Calculated properties

formula, symmetry, system, method, remark, result, experiment
tetragonal Pb2SbTaO6, P4/mmm, -, MACE-MPA-0 (machine-learned potential), without LO-TO splitting, maximum zone-center phonon frequency (no LO-TO splitting) 672 cm^-1, -
BaPbNb2O6, P4mm, +2% biaxial strain in the (001) plane, DFT (PBEsol), doubtful, strain energy E_s 11.33 meV atom⁻¹, -
Ba2SnTiO6, Amm2, +0.5% uniaxial strain along [001], r2SCAN meta-GGA, -, effective mass of electrons 0.46 m_0, -
Pb2SSe, -, "two-dimensional structure, uniaxially strained in-plane by -1%, normal to a shortest lattice vector", DFT (PBE), -, in-plane lateral strain 0.443 %, -
α-BeCl2, Ibam, +1.2% biaxial strain in the (001) plane, r2SCAN meta-GGA, -, computed direct band gap 7.506 eV, -
CSi9, I-4, +3% shear strain between [100] and [001], PET-MAD-S 1.6 (machine-learned potential), -, strain energy E_s 4.345 meV atom⁻¹; shear stress 2.602 GPa, -
trigonal SnTiS4, P-3m1, -, GW (G0W0 from PBE), -, computed band gap 1.14 eV, -
tetragonal BiTaO4 (bismuth tantalate), P-4m2, -, DFT (PBEsol), -, computed band gap 1.12 eV, BiTaO4 (phase not stated): band gap 2.7 eV
orthorhombic VTmSi2O7, Cmme, -, PBE+U, -, lattice constant a 7.730 Å; cell parameter along the b axis 13.31 Å; lattice parameter c 4.600 Å, -
PdTe2, -, "sheet, +2% biaxial strain in its plane", DFT (PBEsol), without LO-TO splitting, maximum zone-center phonon frequency (no LO-TO splitting) 220 cm^-1, -
trigonal Cu2AuI3, P3m1, "ε_[11-20] = -2.4%, uniaxial", PET-OMat-S (machine-learned potential), -, V/N 29.8 Å³/atom, -
AlH3, R-3c, -0.8% biaxial strain in the (0001) plane, PW91, -, computed direct band gap 2.317 eV, "unstrained AlH3 (R-3c): optical gap 3.72 eV (powder, UV-vis diffuse reflectance absorption edge)"
Li2BiNbO6, P4/m, -, DFT (PBEsol), without LO-TO splitting, maximum zone-center phonon frequency (no LO-TO splitting) 787 cm^-1, -
orthorhombic PdIrSi2, Pmn21, +3% (001) biaxial strain, DFT (PBE), -, V/N 15.2 Å³/atom, -
anatase titania, -, "ε_[001] = +2%, uniaxial", rigid-ion Morse (force field), without LO-TO splitting, maximum zone-center phonon frequency (no LO-TO splitting) 779 cm^-1, "unstrained TiO2 (anatase, I41/amd): highest zone-centre phonon 639 cm⁻¹ (powder, Raman)"
K2Be2AsBi, P-6m2, -, PET-OMAD-S (machine-learned potential), -, formation energy from the elements -0.18 eV atom⁻¹, -